Calculated properties

Within MS-PBEl, orthorhombic PtAg2Cu [Cmmm] (at the lattice parameters of PtPd2Cu) is found to have a density of states within about 0.2 eV of the Fermi level of 0.343 states/eV per atom and a mean Fermi velocity of 7.747 10⁵ m/s. hexagonal Sc3NiGa2Al3 [P-62m] was studied in SCAN, where its density of states within about 0.2 eV of the Fermi level equals 0.284 states/eV per atom. trigonal Au2GeSTe2 [P3m1] (at the lattice parameters of In2GeSTe2) was studied in HSE06 (remark: doubtful: a control may not isolate what it is meant to, or may not be quite as described), where its density of states within about 0.2 eV of the Fermi level equals 0.474 states/eV per atom. Within r²SCAN-L, tetragonal TaCoGe [P4/nmm] (uniaxial strain ε = +0.75% along [001]) is found to have a density of states within about 0.2 eV of the Fermi level of 0.415 states/eV per atom. Within PBEsol, SrCa2LaRu [P4/mmm] is found to have a density of states within about 0.2 eV of the Fermi level of 0.838 states/eV per atom, a shear modulus (Hill average) of 17.53 GPa, a Young's modulus (Hill average) of 44.72 GPa, an elastic constant C11 of 53.59 GPa, an elastic constant C12 of 12.34 GPa and an elastic constant C13 of 22.04 GPa. tetragonal ZrCuGe2 [P4/nmm] was studied in BLYP, where its density of states within about 0.2 eV of the Fermi level equals 0.455 states/eV per atom. orthorhombic CaAg3Si2 [Cmmm] was studied in r²SCAN+D3(BJ)-ATM, where its density of states within about 0.2 eV of the Fermi level equals 0.289 states/eV per atom. antiperovskite Co4N ((111) biaxial strain, ε = +1.5%) was studied in r²SCAN+SOC, where its density of states within about 0.2 eV of the Fermi level equals 0.902 states/eV per atom, its largest spin moment on one atom equals 2.089 μB and its largest orbital moment on one atom, in size equals 0.085 μB. In experiments on Co4N (Pm-3m), the ordered moment is 1.48 μB (film, for Co, 300 K, XMCD). Within r²SCAN+SOC, blue gold (AuIn2) ((110) biaxial strain, ε = -0.5%) is found to have a density of states within about 0.2 eV of the Fermi level of 0.325 states/eV per atom, a mean Fermi velocity of 11.51 10⁵ m/s, an energy relative to the unstrained cell of 0.025 meV/atom and a mean in-plane stress, positive in tension of -0.258 GPa. tetragonal ZrTi2Ru3 [P4/mmm] was studied in r2SCAN, where its density of states within about 0.2 eV of the Fermi level equals 0.239 states/eV per atom. Within PBEsol, trigonal HfMo2Si2C5 [P3m1] (at the lattice parameters of TiMo2Si2C5) is found to have a density of states within about 0.2 eV of the Fermi level of 0.347 states/eV per atom. orthorhombic Ca2Au [Cmce] (uniaxial strain ε = +0.5% along [100]) was studied in rMS-RPBEl, where its density of states within about 0.2 eV of the Fermi level equals 0.760 states/eV per atom. hexagonal HgTe [P63/mmc] was studied in r2SCAN, where its density of states within about 0.2 eV of the Fermi level equals 0.414 states/eV per atom and its mean Fermi velocity equals 6.388 10⁵ m/s. Within HSE06, Ge4C [R3m] (+3% biaxial strain in the (0001) plane) is found to have a density of states within about 0.2 eV of the Fermi level of 0.068 states/eV per atom, an energy relative to the unstrained cell of 19.89 meV/atom and a mean in-plane stress, positive in tension of 5.461 GPa. tetragonal VMo2 [I4/mmm] was studied in LDA, where its density of states within about 0.2 eV of the Fermi level equals 0.531 states/eV per atom and its mean Fermi velocity equals 7.021 10⁵ m/s. rhombohedral In4NP3 [R3m] ((0001) biaxial strain, ε = +3%) was studied in HSE06 (remark: doubtful: the average over energy may be far from the value at the Fermi level itself, and can even change the other way), where its density of states within about 0.2 eV of the Fermi level equals 0.030 states/eV per atom. cubic La3CoSb [Pm-3m] was studied in SCAN, where its density of states within about 0.2 eV of the Fermi level equals 0.803 states/eV per atom. Within BEEF-vdW, orthorhombic W3NbRh2 [Fmm2] is found to have a density of states within about 0.2 eV of the Fermi level of 1.042 states/eV per atom. orthorhombic VCu2 [Immm] was studied in HSE06, where its density of states within about 0.2 eV of the Fermi level equals 0.256 states/eV per atom, its mean Fermi velocity equals 4.613 10⁵ m/s, its shear modulus (Hill average) equals 48.70 GPa, its Young's modulus (Hill average) equals 133.4 GPa, its Poisson's ratio (Hill average) equals 0.369 and its longitudinal speed of sound in a polycrystal equals 5.377 km/s. Within LDA, tetragonal TiPdCu [I4mm] (at the lattice parameters of HfPdCu) is found to have a density of states within about 0.2 eV of the Fermi level of 0.690 states/eV per atom and a mean Fermi velocity of 2.657 10⁵ m/s. tetragonal ZrS [P4/nmm] (+2% (001) biaxial strain, out-of-plane dimension fixed) was studied in LDA (remark: doubtful), where its density of states within about 0.2 eV of the Fermi level equals 0.648 states/eV per atom and its mean Fermi velocity equals 5.482 10⁵ m/s. Within HSE06, cubic MoFeCoPb [F-43m] is found to have a density of states within about 0.2 eV of the Fermi level of 0.642 states/eV per atom, a spin polarisation near the Fermi level of -25.30 % and a largest spin moment on one atom of 2.835 μB. Within r2SCAN, tetragonal RuCuAl [I4mm] is found to have a density of states within about 0.2 eV of the Fermi level of 0.955 states/eV per atom, a mean Fermi velocity of 2.997 10⁵ m/s, a Drude plasma energy (mean over directions) of 4.794 eV, a Drude plasma energy (in the basal plane) of 5.086 eV, a Drude plasma energy (along c) of 4.148 eV and a resistivity times mean free path, ρλ (mean over directions) of 7.785 10⁻¹⁶ Ω m². ZrRhPdAg [Pmmm] was studied in optPBE-vdW, where its density of states within about 0.2 eV of the Fermi level equals 0.230 states/eV per atom and its mean Fermi velocity equals 3.858 10⁵ m/s.